DFT results

DFT (r2SCAN) run on Al2O3 (alumina) [P63/mmc] finished: compression modulus = 235 GPa; vs experimental value: Al2O3 (phase not stated): bulk modulus = 251.2 GPa (adiabatic)
r2SCAN+rVV10 run on ScZr3C3 [C2/m] (remark: the magnetic order is undecided) finished: magnetization M = 0.04 μB per atom
DFT (r2SCAN) run on GeV2O4(OH)2 [Pnma] finished: rigidity modulus = 61 GPa, Young modulus = 158 GPa
DFT (r2SCAN) run on Ti3Cu2O [P4132] finished: crystal density = 6.32 g/cm^3, formation energy with respect to competing phases = 38 meV atom⁻¹, cohesive energy of the solid = 5.14 eV atom⁻¹, density of states at the Fermi level = 0.67 per eV per atom
DFT (r2SCAN) run on Cu3Fe3Ga2Te8 [P-4] finished: ΔHf = -0.17 eV atom⁻¹
RPA, on RPBE's structures run on Mg4NbRh4Al [Cmmm], (010) surface, sites: 2 finished: adsorption energy of CO in the random phase approximation = -0.30 eV
DFT (r2SCAN) run on HfO2 [Pa-3] finished: rigidity modulus = 112 GPa, Young modulus = 294 GPa; vs experimental value: HfO2 (P21/c): shear modulus = 109.2 GPa (powder, sonic resonance at room temperature); HfO2 (phase not stated): Young's modulus = 220 GPa
r2SCAN+rVV10 run on AgAlTe2 (silver aluminum telluride) [I-42d] finished: crystal density = 5.36 g/cm^3, formation energy with respect to competing phases = -32 meV atom⁻¹, cohesive energy of the solid = 3.38 eV atom⁻¹